DFT results

formula & space group & experiment & theory & volume [Å³ per atom] \\
\hline
hexagonal Mg$_{2}$PdGa$_{3}$ & P6$_{3}$/mmc & - & PBEsol & 16.7 \\
monoclinic ScAu$_{8}$Ga$_{2}$ & C2/m & - & PET-OMat-S (machine-learned potential) & 18.0 \\
Cu2GeSSe2 & Cmc21 & - & PET-OMat-S (machine-learned potential) & 21.0 \\
tetragonal NiPtSi$_{4}$ & P4/mmm & - & TM & 14.4 \\
tetragonal GaAl$_{4}$As$_{4}$Sb & I$\bar{4}$m2 & - & PBEsol & 24.1 \\
Ba3SrSi6 & Amm2 & - & r2SCAN & 26.8 \\
orthorhombic InAlBP$_{3}$ & Pmn2$_{1}$ & - & HSE06 & 18.6 \\
orthorhombic HfSb$_{3}$ & Cmcm & - & LDA & 23.8 \\
HoAu2 & I4/mmm & volume = 20.15 Å³/atom (diffraction) & PET-OMat-S (machine-learned potential) & 20.9 \\
monoclinic Y$_{3}$Ga$_{2}$Sn$_{2}$ & C2/m & - & r2SCAN & 24.8 \\
monoclinic TiSe$_{2}$S & P2$_{1}$/m & - & HSE06+D3 & 20.5 \\
NiPdIr4Si4 (nickel palladium iridium silicide) & C2/m, no. 12 & - & BEEF-vdW & 14.3 \\